Simulation summary

[PBEsol] MnPd6Au2 (C2/m): a-axis length = 8.743 Å, cell parameter along the b axis = 3.921 Å, cell parameter along the c axis = 8.265 Å, volumetric mass density = 13.40 g/cm^3, average nearest-neighbour interatomic distance = 2.737 Å, conventional-cell β = 108.0 deg
[r2SCAN] tungsten boride W2B (I4/mcm, No. 140), at 6 gigapascals: a-axis length = 5.528 Å, cell parameter along the c axis = 4.735 Å, volumetric mass density = 17.37 g/cm^3, average nearest-neighbour interatomic distance = 2.369 Å, shortest W nearest-neighbour distance = 2.369 Å, maximum distance from W to its first-shell neighbors = 3.022 Å; vs lab value: W2B (C16, I4/mcm) at ambient pressure: a = 5.57, c = 4.75 Å; W2B (tetragonal, I4/mcm) at ambient pressure: density = 17.09 g/cm³ (theoretical (X-ray) density)
[r2SCAN+D3(BJ)] S4 Se1 Te1 Ti3 (P3m1, No. 156), at 4 gigapascals: a-axis length = 3.413 Å, cell parameter along the c axis = 17.00 Å, volumetric mass density = 4.632 g/cm^3, average nearest-neighbour interatomic distance = 2.460 Å, shortest S nearest-neighbour distance = 2.406 Å, maximum distance from S to its first-shell neighbors = 2.417 Å
[r2SCAN+rVV10] zirconium tin platinum sulfide ZrSn2PtS8 (P3m1, No. 156), +2% [1-100] uniaxial strain: a-axis length = 3.683 Å, cell parameter along the c axis = 22.77 Å, volumetric mass density = 4.902 g/cm^3, average nearest-neighbour interatomic distance = 2.523 Å, shortest S nearest-neighbour distance = 2.410 Å, maximum distance from S to its first-shell neighbors = 2.592 Å
[r2SCAN] As6 Ga1 In6 Sb1 (R3m, No. 160), +1.2% (0001) biaxial strain: a-axis length = 4.375 Å, cell parameter along the c axis = 73.83 Å, volumetric mass density = 5.414 g/cm^3, average nearest-neighbour interatomic distance = 2.642 Å, shortest In nearest-neighbour distance = 2.633 Å, maximum distance from In to its first-shell neighbors = 2.759 Å
[r2SCAN] MgScAl6 intermetallic (P4/mmm, No. 123), +1% (001) biaxial strain: a-axis length = 5.852 Å, volumetric mass density = 2.751 g/cm^3, average nearest-neighbour interatomic distance = 2.900 Å, strain perpendicular to the (001) plane = -0.493 %
[r2SCAN] iron oxide Fe6O (P-31m, No. 162): a-axis length = 4.573 Å, cell parameter along the c axis = 4.468 Å, volumetric mass density = 7.204 g/cm^3, average nearest-neighbour interatomic distance = 1.990 Å
[r2SCAN] scandium cobalt gallium germanide Sc3CoGa3Ge2 (P-62m, No. 189): a-axis length = 6.630 Å, cell parameter along the c axis = 3.937 Å, volumetric mass density = 6.073 g/cm^3, average nearest-neighbour interatomic distance = 2.571 Å, shortest Sc nearest-neighbour distance = 2.637 Å, maximum distance from Sc to its first-shell neighbors = 3.138 Å
[rVV10] CH7Ga3O (P-1, No. 2): a-axis length = 6.465 Å, cell parameter along the b axis = 6.817 Å, cell parameter along the c axis = 8.612 Å, volumetric mass density = 2.334 g/cm^3, average nearest-neighbour interatomic distance = 1.506 Å
[r2SCAN] TiCo2Sn intermetallic (P4/mmm, No. 123), +0.5% (001) biaxial strain: a-axis length = 3.113 Å, cell parameter along the c axis = 5.920 Å, volumetric mass density = 8.233 g/cm^3, average nearest-neighbour interatomic distance = 2.622 Å, shortest Ti nearest-neighbour distance = 2.591 Å, maximum distance from Ti to its first-shell neighbors = 2.591 Å; vs lab value: unstrained TiCo2Sn (AlCu2Mn type, Fm-3m): density = 8.49 g/cm³ (X-ray density)
[HSE06] cubic SrSnO3 (Pm-3m), -1.5% biaxial strain in the (111) plane: a-axis length = 4.035 Å, volumetric mass density = 6.432 g/cm^3, average nearest-neighbour interatomic distance = 2.179 Å, shortest Sr nearest-neighbour distance = 2.828 Å, maximum distance from Sr to its first-shell neighbors = 2.878 Å, strain perpendicular to the (111) plane = 1.132 %; vs lab value: unstrained SrSnO3 (orthorhombic, Pnma): density = 6.56 g/cm³ (powder, X-ray density)
[PBEsol] CoPd7Pt intermetallic (Imm2, No. 44), moments aligned ferromagnetically: a-axis length = 3.831 Å, cell parameter along the b axis = 8.171 Å, cell parameter along the c axis = 8.178 Å, volumetric mass density = 12.96 g/cm^3, average nearest-neighbour interatomic distance = 2.676 Å
[r2SCAN] hafnium indium nitride Hf2InN (P63/mmc, No. 194): a-axis length = 3.228 Å, cell parameter along the c axis = 14.75 Å, volumetric mass density = 12.12 g/cm^3, average nearest-neighbour interatomic distance = 2.449 Å; vs lab value: c = 14.74 Å (Cr2AlC type)
[r2SCAN] Ba1 Ca1 Co1 Mn1 O5 (I4/mmm, No. 139), +2% [001] uniaxial strain: a-axis length = 5.468 Å, cell parameter along the c axis = 15.07 Å, volumetric mass density = 5.473 g/cm^3, average nearest-neighbour interatomic distance = 2.073 Å, shortest O nearest-neighbour distance = 1.910 Å, maximum distance from O to its first-shell neighbors = 1.996 Å
[PBEsol] uranium palladium silicide UPd2Si2 (I4/mmm, No. 139): a-axis length = 4.000 Å, cell parameter along the c axis = 10.24 Å, volumetric mass density = 10.28 g/cm^3, average nearest-neighbour interatomic distance = 2.506 Å, shortest Si nearest-neighbour distance = 2.290 Å, maximum distance from Si to its first-shell neighbors = 2.450 Å; vs lab value: a = 4.097, c = 10.046 Å (ThCr2Si2 type)
[HSE06] N2 Se2 Sr5 (C2/m, No. 12), -1.5% (001) biaxial strain: a-axis length = 14.01 Å, cell parameter along the b axis = 4.958 Å, cell parameter along the c axis = 8.124 Å, volumetric mass density = 4.433 g/cm^3, average nearest-neighbour interatomic distance = 2.660 Å, shortest Se nearest-neighbour distance = 3.022 Å
[r2SCAN] 4H-GeC: a-axis length = 3.225 Å, cell parameter along the c axis = 10.57 Å, volumetric mass density = 5.904 g/cm^3, average nearest-neighbour interatomic distance = 1.976 Å, shortest C nearest-neighbour distance = 1.975 Å, maximum distance from C to its first-shell neighbors = 1.988 Å
[r2SCAN] HfTaGe (P4/nmm), at 5 GPa: a-axis length = 3.793 Å, cell parameter along the c axis = 7.379 Å, volumetric mass density = 13.52 g/cm^3, average nearest-neighbour interatomic distance = 2.717 Å, shortest Ge nearest-neighbour distance = 2.731 Å, maximum distance from Ge to its first-shell neighbors = 2.775 Å
[r2SCAN] Y2Fe2In intermetallic (Cmmm, No. 65), +1.6% (010) biaxial strain: a-axis length = 3.757 Å, cell parameter along the b axis = 13.32 Å, cell parameter along the c axis = 4.206 Å, volumetric mass density = 6.380 g/cm^3, average nearest-neighbour interatomic distance = 2.568 Å, shortest Fe nearest-neighbour distance = 2.112 Å
[r2SCAN] β-NbPt3, -1.2% (010) biaxial strain: a-axis length = 4.839 Å, cell parameter along the b axis = 5.629 Å, cell parameter along the c axis = 9.235 Å, volumetric mass density = 18.22 g/cm^3, average nearest-neighbour interatomic distance = 2.739 Å, shortest Pt nearest-neighbour distance = 2.708 Å; vs lab value: NbPt3 (P21/m): b = 5.537 Å (on the paper's own axes)
[PBEsol] CrPd2Ag intermetallic (P4/mmm, No. 123), at 8 gigapascals: a-axis length = 3.917 Å, cell parameter along the c axis = 3.689 Å, volumetric mass density = 10.94 g/cm^3, average nearest-neighbour interatomic distance = 2.690 Å, shortest Pd nearest-neighbour distance = 2.690 Å, maximum distance from Pd to its first-shell neighbors = 2.770 Å
[r2SCAN+rVV10] palladium gallium fluoride PdGa2F8 (C2/m, No. 12), at 2 gigapascals: a-axis length = 11.11 Å, cell parameter along the b axis = 5.115 Å, cell parameter along the c axis = 4.671 Å, volumetric mass density = 5.407 g/cm^3, average nearest-neighbour interatomic distance = 1.871 Å, shortest Ga nearest-neighbour distance = 1.773 Å
[HSE06] Cd2 Hg1 Se2 Te1 (Cm, No. 8): a-axis length = 14.76 Å, cell parameter along the b axis = 4.455 Å, cell parameter along the c axis = 6.283 Å, volumetric mass density = 6.315 g/cm^3, average nearest-neighbour interatomic distance = 2.693 Å, conventional-cell β = 115.2 deg
[r2SCAN] Sc5Pt4Li intermetallic (P4/mmm, No. 123), -0.8% (001) biaxial strain: a-axis length = 3.346 Å, cell parameter along the c axis = 16.19 Å, volumetric mass density = 9.272 g/cm^3, average nearest-neighbour interatomic distance = 2.840 Å, shortest Li nearest-neighbour distance = 2.988 Å, maximum distance from Li to its first-shell neighbors = 3.346 Å
[PBEsol] Cd3Y4Fe2 intermetallic (P2/m, No. 10), moments aligned ferromagnetically: a-axis length = 7.296 Å, cell parameter along the b axis = 3.600 Å, cell parameter along the c axis = 7.982 Å, volumetric mass density = 6.721 g/cm^3, average nearest-neighbour interatomic distance = 2.709 Å, conventional-cell β = 108.5 deg
[r2SCAN] TaMo6Cr (C2/m), Cmmm order: a-axis length = 6.269 Å, cell parameter along the b axis = 8.879 Å, cell parameter along the c axis = 4.431 Å, volumetric mass density = 10.89 g/cm^3, average nearest-neighbour interatomic distance = 2.697 Å
[HSE06] BaAl2TiO6 (R-3), R-3 order with 67% unlike pairs: a-axis length = 4.971 Å, cell parameter along the c axis = 18.75 Å, volumetric mass density = 4.160 g/cm^3, average nearest-neighbour interatomic distance = 1.965 Å
[r2SCAN] vanadium molybdenum oxide V2MoO6 (P-31m, No. 162), +1.2% (0001) biaxial strain: a-axis length = 4.920 Å, cell parameter along the c axis = 4.384 Å, volumetric mass density = 5.310 g/cm^3, average nearest-neighbour interatomic distance = 1.964 Å, shortest Mo nearest-neighbour distance = 1.974 Å, maximum distance from Mo to its first-shell neighbors = 1.974 Å
[HSE06+D3] C2 N2 Te2 Zn1 (C2/m, No. 12), at 0.5 gigapascals: a-axis length = 13.30 Å, cell parameter along the b axis = 4.004 Å, cell parameter along the c axis = 5.960 Å, volumetric mass density = 3.910 g/cm^3, average nearest-neighbour interatomic distance = 1.650 Å
[HSE06+D3] Al1 Cl1 Se1 (Pmmn, No. 59), at 0.5 gigapascals: a-axis length = 3.462 Å, cell parameter along the b axis = 5.129 Å, cell parameter along the c axis = 7.262 Å, volumetric mass density = 3.642 g/cm^3, average nearest-neighbour interatomic distance = 2.394 Å, shortest Cl nearest-neighbour distance = 2.353 Å; vs lab value: Al1 Cl1 Se1 (monoclinic, P21/m) at ambient pressure: density = 2.43 g/cm³
[r2SCAN+D3(BJ)] Ta2SiSeTe (P3m1), +2% uniaxial strain along [1-100]: a-axis length = 3.686 Å, cell parameter along the c axis = 9.365 Å, volumetric mass density = 9.100 g/cm^3, average nearest-neighbour interatomic distance = 2.595 Å, shortest Te nearest-neighbour distance = 2.830 Å, maximum distance from Te to its first-shell neighbors = 2.843 Å
[HSE06] sodium strontium antimonide NaSrSb (P63/mmc, No. 194), +1% [1-100] uniaxial strain: a-axis length = 5.683 Å, cell parameter along the c axis = 6.906 Å, volumetric mass density = 4.032 g/cm^3, average nearest-neighbour interatomic distance = 3.326 Å, shortest Sb nearest-neighbour distance = 3.263 Å, maximum distance from Sb to its first-shell neighbors = 3.752 Å